Simulation summary

## ordered SrNiSi0.5Ge0.5 (space group Pmm2)
PBEsol results
formation energy per atom: -0.4 eV/atom

## PdNb2Se5S, 2D sheet
PW91 results
remark: doubtful
E_vac − E_F: 5.3 eV

## Li2PbGeS4 (space group I-42m), (100) surface, 9.7 Å film
r2SCAN results
CBM depth below vacuum: 4.2 eV

## hafnium antimonide (Hf3Sb) (space group P63/mmc), Ga dopant on a Sb site, 1/6 substitution
LDA results
density of states N(E) averaged over approximately E_F ± 0.4 eV: 0.945 states/eV per atom

## ordered CdTe0.25Se0.75 (space group Pm-3m)
PBEsol results
average volume per atom: 24 A^3/atom

## TaNbWSe2S4 (space group Cm)
LDA results
remark: doubtful: it includes the strain energy of another functional's geometry
formation energy per atom: -1.1 eV/atom

## MoSiC2 (space group P63mc), N substituting for C (next to 1 Mo and 3 Si), 25% N
TPSS results
density of states N(E) averaged over approximately E_F ± 0.4 eV: 0.496 states/eV per atom

## ZnGeN2(11-20) surface (space group R3m), t_film = 4.8 Å
r2SCAN results
surface energy γ: 1.5 J/m²

## ordered In0.5Al0.5P0.5Sb0.5(11-20) surface (space group R3m), t_film = 8.5 Å
PBE results
ionization potential (IP): 5.1 eV

## CoRuPt2Ni4Si8 (space group Cm)
MS2 results
density of states N(E) averaged over approximately E_F ± 0.4 eV: 0.317 states/eV per atom

## beta-Y2Si2O7(110) surface, t_film = 5.4 Å
MACE-MPA-0+D3(BJ) (machine-learned potential) results
surface energy γ: 1.3 J/m²

## magnesium palladium oxide (MgPdO2) (space group R-3m), (10-10) face, t_film = 5.3 Å
r2SCAN results
E_vac − E_F: 5.3 eV

## strontium iodide (SrI2) (space group Pnma)
PBE results
formation energy per atom: -1.9 eV/atom
measured: SrI2 (Pbca): formation enthalpy -558.1 kJ/mol (298 K)

## galena (PbS)
WC results
longitudinal wave speed c_L in a polycrystal: 3.671 km/s
S-wave velocity of the polycrystalline material: 2.058 km/s
Debye temperature from elastic constants: 229.5 K
measured: longitudinal speed of sound 3450 m/s, or 3.45 km/s (300 K, ultrasonic pulse-echo), transverse speed of sound 1910 m/s (NaCl type), Debye temperature 227 K (cubic, single crystal)

## lithium telluride (Li2Te), film with its surfaces parallel to the (111) planes, thickness: approx. 11 Å
HSE03 results
CBM depth below vacuum: 1.6 eV

## IrPtSi2 (space group Pmc21)
optB88-vdW results
calculated E_g: 0.0 eV

## titanium silicide (TiSi) (space group Cmmm)
PBEsol results
density of states N(E) averaged over approximately E_F ± 0.2 eV: 0.600 states/eV per atom

## cotunnite-type CaF2, In dopant on a Ca site, 1/8 substitution
PBE results
unit-cell parameter a: 6.044 Å
unit-cell edge length b: 3.668 Å
unit cell dimension c: 7.133 Å
average distance from the dopant site to its 7 nearest neighbors: 2.420 Å
volumetric strain based on volume per atom: 1.885 %

## TiGe2O6(001) surface (space group C2), t_film = 17.3 Å
HSE06 results
calculated E_g^dir: 5.565 eV

## calcium beryllium arsenide (CaBe2As2) (space group P-3m1), (11-20) face, t_film = 5.8 Å
WC results
ionization potential (IP): 4.2 eV

## platinum palladium silicide (PtPdSi2) (space group Pmn21), (100) face, t_film = 5.3 Å
PBE results
E_vac − E_F: 4.7 eV

## lanthanum manganese silicide (LaMn2Si2) (space group I4/mmm), (101) face, t_film = 11.1 Å
PBEsol results
net magnetic moment μ: 0.9 μB/atom

## D022 VPd3 (space group I4/mmm), (100) surface, 7.6 Å film
PBEsol results
average nearest-neighbor distance: 2.578 Å
film thickness (nucleus to nucleus): 5.801 Å
shortest interatomic distance d_min: 2.542 Å

## cadmium indium selenide (CdIn2Se4) (space group P-42m), neutral vacant Cd site, cell size N_atoms = 28
LDA results
M_tot per cell: 1.998 Bohr magnetons
largest atomic spin magnetic moment: 0.204 Bohr magnetons

## intermetallic PdPb2(101) surface (space group I4/mcm), t_film = 9.1 Å
PBE results
average nearest-neighbor distance: 2.880 Å
film thickness (nucleus to nucleus): 7.322 Å
shortest interatomic distance d_min: 2.794 Å

## Gd2O2Se (space group P-3m1)
PBEsol+U results
calculated widest DOS gap near the Fermi level E_F: 1.833 eV
calculated E_gap (HOMO-LUMO): 1.833 eV
measured: band gap 3.6 eV (powder)

## ordered In0.75Ga0.25Te0.875S0.125 (space group Amm2)
rVV10 results
remark: doubtful: it includes the strain energy of another functional's geometry
formation energy per atom: -0.3 eV/atom

## NbVC (space group P21/m)
SevenNet-0 (machine-learned potential) results
B_0: 177 GPa

## 3R-MoSe2, 2D sheet, thickness of 4 layers
LDA results
calculated E_g^dir: 1.334 eV
measured: bulk MoSe2 (P63/mmc): smallest direct gap 1.54 eV (spectroscopic ellipsometry)

## Cu2WP2Cl2 (space group Fmm2), sheet, 3 layers
r2SCAN+D3(BJ) results
energy of cleavage: 0.4 J/m²

## ordered KTa0.5Nb0.5O3 (space group Fm-3m), neutral vacant O site, cell size N_atoms = 30
PBE results
remark: doubtful: the moment doesn't fit the electron count, so bands are partly filled on this k-mesh
calculated widest DOS gap near the Fermi level E_F: 1.308 eV
calculated E_gap (HOMO-LUMO): 0.000 eV
measured: undoped KTa0.5Nb0.5O3 (alloy): band gap 3.6 eV

## BaSb2O6 (space group P-31m), neutral vacant O site, cell size N_atoms = 27
PBEsol results
average outward movement of the atoms coordinating the defect site: -0.055 Å
greatest distance moved by any host atom: 0.205 Å